Simulation summary

Q: What does r2SCAN+U give for YCr2O6 (space group P-31m)?
A: The cell volume per atom is 11.3 Å³ per atom.

Task: estimate the r2SCAN meta-GGA result for Cm2AsS (space group R-3m).
Answer: theoretical band gap including spin-orbit coupling 0.00 eV

Q: What does r2SCAN+rVV10 give for Ca3SbTe (space group Cmce)?
A: The shortest Ca–Te bond length is 3.06 Å and the shortest Ca–Sb bond length is 3.18 Å.

Task: estimate the r2SCAN+rVV10 result for Ag2TiTe3 (space group C2/m).
Answer: 5p orbital population per Te atom (occupied states) 4.5 and Te 5p-band center vs. VBM (occupied states) -2.98 eV

Q: What does HSE06 hybrid DFT give for CuP3O8 (space group C2/m)?
A: The theoretical band gap is 4.14 eV.

Task: estimate the r2SCAN meta-GGA result for Sc6As3Se2S (space group C2/m).
Answer: imaginary part of the interband dielectric function at 3 eV 7.9 and imaginary part of the interband dielectric function at 5 eV 9.0

Q: What does r2SCAN meta-GGA give for the 121Sb Mössbauer spectrum of SrCoSbO5 (space group C2/c)?
A: The antimony isomer shift referenced to InSb is 8.11 mm/s, the antimony nuclear quadrupole coupling e²Qq is -0.94 mm/s, the EFG Vzz (Sb) is 2.14 ×10²¹ V/m² and the EFG asymmetry (Sb) is 0.34.

Task: estimate the r2SCAN+rVV10 result for CaSn2Se3 (space group Immm).
Answer: shortest Ca–Se bond length 2.96 Å and shortest Sn–Se bond length 2.98 Å

Q: What does r2SCAN meta-GGA give for Sc4Zr (space group I4/m)?
A: The shortest Sc–Sc bond length is 3.21 Å and the shortest Sc–Zr bond length is 3.23 Å.

Q: What does r2SCAN meta-GGA give for Sr2Ag4Sn3Sb (space group P-4m2)?
A: The formation enthalpy is -0.37 eV/atom.

Task: estimate the r2SCAN meta-GGA result for Y2Mg2Ru (space group I4/mmm).
Answer: σ_abs/V for a small spherical nanoparticle in water at λ = 400–700 nm 19 μm²/μm³ and σ_abs/V for a small spherical nanoparticle in water at λ = 700–1350 nm 4.9 μm²/μm³

Q: What does HSE06 hybrid DFT give for K2HfBr5Cl (space group I4mm)?
A: The theoretical Eg^dir is 4.21 eV, the theoretical band gap including spin-orbit coupling is 4.05 eV and the theoretical smallest same-k valence-to-conduction gap with SOC is 4.05 eV.

Task: estimate the r2SCAN meta-GGA result for K2EuWO4(PO4) (space group Ibca).
Answer: conduction-band effective mass 49.00 mₑ

Q: What does r2SCAN meta-GGA give for Rh17S15 (space group Pm-3m)?
A: The rhodium 4d density of states at the Fermi energy per eV per rhodium atom is 0.59 and the sulfur 3p density of states at the Fermi energy per eV per sulfur atom is 0.23.

Task: estimate the r2SCAN meta-GGA result for Zn8Ga6Al (space group R-3).
Answer: density of states at the Fermi energy 0.29 per eV per atom

Q: What does r2SCAN meta-GGA give for PrFe4P12 (space group Im-3)?
A: The optical reflectivity R at 450 nm is 46 %, the optical reflectivity R at 550 nm is 47 %, the optical reflectivity R at 633 nm is 48 % and the optical reflectivity R at 650 nm is 48 %.

Q: What does r2SCAN meta-GGA give for VNiIrGa (space group I-4m2)?
A: The CIE 1976 lightness is 79, the redness (a*) is -2, the CIE b* is -2 and the metric chroma C*ab is 3.

Q: What does r2SCAN meta-GGA give for ordered Ba0.5Ca1.5Ga (space group Cmmm)?
A: The plasma energy ħω_p is 2.55 eV, the vF,rms is 3.43 ×10⁵ m/s, the ρ0λ product is 29.5 ×10⁻¹⁶ Ω m², the lowest plasma frequency ωp is 1.44 eV, the max. plasma freq. is 3.64 eV and the product of bulk resistivity and mean free path (ρ0λ) along the optimal axis is 17.9 ×10⁻¹⁶ Ω m².

Q: What does r2SCAN+rVV10 give for alpha″-Cd3As2?
A: The cell volume per atom is 25.6 Å³ per atom.
When Cd3As2 (I41/acd) is measured, the volume is 25.36 Å³/atom (100 K, diffraction).

Q: What does r2SCAN meta-GGA give for Ni2PtAu (space group P4/mmm)?
A: The nickel 3d density of states at the Fermi energy per eV per nickel atom is 1.34, the platinum 5d density of states at the Fermi energy per eV per platinum atom is 0.65 and the gold 5d density of states at the Fermi energy per eV per gold atom is 0.12.

Task: estimate the r2SCAN meta-GGA result for Gd2Cu2O2TeSe (space group P4mm).
Answer: mh* (ab plane) 0.44 mₑ and mh* (∥ c) 2.7 mₑ

Task: estimate the r2SCAN meta-GGA result for CoRuIr3 (space group C2/m).
Answer: shear modulus 161 GPa, modulus of elasticity 414 GPa, negative ratio of transverse to axial strain 0.29, mass per unit volume 18.1 g/cm3, incompressibility K 324 GPa and AU 0.23

Q: What does r2SCAN meta-GGA give for SrGe2 (space group R-3m)?
A: The formation enthalpy is -0.56 eV/atom.

Task: estimate the r2SCAN meta-GGA result for MnAu (space group P4/mmm).
Answer: optical reflectivity R at 450 nm 43 %, optical reflectivity R at 550 nm 46 %, optical reflectivity R at 633 nm 49 % and optical reflectivity R at 650 nm 49 %

Q: What does r2SCAN meta-GGA give for BaAg3Ga2 (space group Cmcm)?
A: The CIE 1976 lightness is 80, the redness (a*) is 4, the CIE b* is 1 and the metric chroma C*ab is 4.

Task: estimate the r2SCAN meta-GGA result for NaSrCoH6 (space group F-43m).
Answer: energy above the convex hull 0.0 meV atom⁻¹, cohesive energy of the solid 2.88 eV/atom and mass per unit volume 3.09 g/cm3

Q: What does r2SCAN meta-GGA give for ScTi2In (space group Ama2)?
A: The ρλ along the worst axis is 44.6 ×10⁻¹⁶ Ω m² and the spin polarization of the current is 5 %.

Task: estimate the r2SCAN meta-GGA result for CaAg4In (space group F-43m).
Answer: shortest Ag–Ag bond length 2.78 Å, shortest Ag–In bond length 3.27 Å and shortest Ca–Ag bond length 3.27 Å

Task: estimate the r2SCAN+rVV10 shifted to the HSE06 gap result for K3Sc3US8 (space group R-3m).
Answer: theoretical absorption onset energy minus bandgap 0.02 eV, energy at which direct absorption first reaches 10 per micrometre 4.31 eV, α at 589 nm (direct transitions only) 0.00 per μm and limiting efficiency of a 0.5-micrometre-thick solar cell based on the direct absorption spectrum 13.1 %

Q: What does r2SCAN meta-GGA give for Ca3Au8Si3 (space group C2/m)?
A: The C46 is -3.3 GPa.

Task: estimate the r2SCAN+U+rVV10 shifted to the HSE06 gap result for K2NaMnCl6 (space group I4/m).
Answer: theoretical absorption onset energy minus bandgap 0.18 eV, energy at which direct absorption first reaches 10 per micrometre 2.03 eV and limiting efficiency of a 0.5-micrometre-thick solar cell based on the direct absorption spectrum 15.3 %

Q: What does r2SCAN meta-GGA give for Ca2PtGa12 (space group P4/mmm)?
A: The absorptive part ε2 of the interband dielectric function averaged from 800 to 2500 nm is 35.